crystal; space group; case; theory; remark; result; experimental value
lanthanum orthotantalate; P2/c; uniaxially strained by -0.5% along [001]; DFT-r2SCAN; -; average volume per atom 13.8 Å³/atom; unstrained LaTaO4 (Cmc21): volume 13.72 Å³/atom (diffraction)
Ni4GeSi3; Pm; +2.25% shear, axes [100] and [001]; DFT-PBE; -; "density of states N(E) averaged over approximately EF ± 0.2 eV 0.301 states/eV per atom; strain energy 2.495 meV/atom; shearing stress 2.799 GPa"; -
Ta2MoVC4; C2/m; -; MACE-MPA-0 (machine-learned potential); -; "polycrystalline shear modulus in the Voigt-Reuss-Hill approximation 186.5 GPa; polycrystalline Young's modulus (Hill) 473.8 GPa; Poisson's ratio (Hill) 0.270; vL (polycrystal) 7.335 km s⁻¹; speed of sound (shear waves, polycrystal) 4.116 km s⁻¹; Debye temperature from elastic wave velocities 622.8 K"; -
MgIr2O4; Fd-3m; (001) biaxial strain, ε = +3%; PET-OMAD-S (machine-learned potential); -; wavenumber of the lowest-lying optical phonon at the Brillouin zone centre (negative if imaginary) 120.3 cm^-1; -
AlInC3N6; R3c; -; MACE-MPA-0 (machine-learned potential); without LO-TO splitting; highest phonon wavenumber at q = 0 (without LO–TO splitting) 2295 cm^-1; -
Hf2CN; P4/mmm; at 8 GPa; SevenNet-0 (machine-learned potential); -; average volume per atom 11.7 Å³/atom; -
ReMoS4; P-3m1; -; DFT (LDA); -; density of states N(E) averaged over approximately EF ± 0.4 eV 0.459 states/eV per atom; -
In8N5As3; Pm; -; PET-OMat-S (machine-learned potential); -; B0 80 GPa; -
GaAlN2; P3m1; -; DFT-PBEsol; -; ε(0) 9.5; -
LaScAl2O6; Imm2; -; WC; -; E_f -3.41 eV per atom; -
LiMgN; Pnma; -4.5% biaxial strain in the (100) plane; DFT-PBEsol; -; "wavenumber of the lowest-lying optical phonon at the Brillouin zone centre (negative if imaginary) 173.5 cm^-1; one-third of the trace of the high-frequency dielectric tensor 4.996"; -
TiTaNb2N4; P3m1; -; PET-MAD-S 1.6 (machine-learned potential); -; "polycrystalline shear modulus in the Voigt-Reuss-Hill approximation 190.8 GPa; polycrystalline Young's modulus (Hill) 455.7 GPa; elastic tensor component C11 513.8 GPa; elastic tensor component C12 159.0 GPa; elastic tensor component C13 75.59 GPa; elastic tensor component C33 589.7 GPa"; -
AsSbSTe2; R3m; -; DFT (LDA); -; average volume per atom 26.4 Å³/atom; -
Ba3Zr3In2N2; P-4m2; -; PET-MAD-S 1.6 (machine-learned potential); without LO-TO splitting; highest phonon wavenumber at q = 0 (without LO–TO splitting) 598 cm^-1; -
C40 NbSi2; P6222; -; DFT-PBEsol; -; density of states N(E) averaged over approximately EF ± 0.2 eV 0.380 states/eV per atom; -
anatase-type zirconium(IV) oxide; I41/amd; (001) biaxial strain, ε = +3%; PET-OMat-S (machine-learned potential); -; "strain energy 20.53 meV/atom; direction-averaged in-plane stress σip (positive for tension) 7.335 GPa"; -